Computed values

crystal, space group, case, theory, remark, cell volume per atom [Å³ per atom], observed
Sr2AgHgBi2, P3m1, -, r2SCAN, -, 32, -
orthorhombic K2CuAgHf2Te6, "Amm2, #38", -, r2SCAN, -, 30, -
orthorhombic MgHf4TiNi6, "Imm2, #44", +1% biaxial strain in the (001) plane, r2SCAN, -, 15, -
hexagonal ZrTe2 (zirconium(IV) telluride), "P6_3mc, #186", -, r2SCAN+D3(BJ), -, 31, -
tetragonal Au5Zn3, "P4/mmm, #123", +1.5% biaxial strain in the (001) plane, r2SCAN, -, 16, -
tetragonal Cu2PtAl3, "P4/mmm, #123", -, TPSS, -, 14, -
MnGa2Al6, P-62c, -, BEEF-vdW, -, 16, -
rhombohedral AgAu3Bi4O8, "R-3m, #166", -, HSE06, -, 18, -
monoclinic NaHg2InS4, "Cm, #8", -, AM05, -, 26, -
"orthorhombic U3O8 (uranium(V,VI) oxide)", "Cmmm, #65", +2.25% biaxial strain in the (010) plane, HSE06, -, 16, unstrained U3O8 (C222): volume 15.08 Å³/atom (diffraction)
triclinic C16H4Cl4N4, "P-1, #2", at 6 GPa, r2SCAN+D3(BJ)-ATM, -, 10, "C16H4Cl4N4 (P-1) at ambient pressure: volume 12.89 Å³/atom (296 K, diffraction)"
tetragonal Cu5Zn4In, "P4/mmm, #123", -0.8% uniaxial strain along [110], HSE06, -, 14, -
MoCuO4, Cmmm, -, PBEsol, doubtful, 11, MoCuO4 (P-1): volume 11.13 Å³/atom (diffraction)
triclinic C3H6N8, "P-1, #2", -, r2SCAN+D3(BJ), -, 8, "volume 8.57 Å³/atom (150 K, diffraction)"
orthorhombic Al2STe2, "Imm2, #44", -, HSE06, -, 30, -
rhombohedral ordered Mg0.5Zn0.5S, "R3m, #160", -, PBEsol, -, 21, -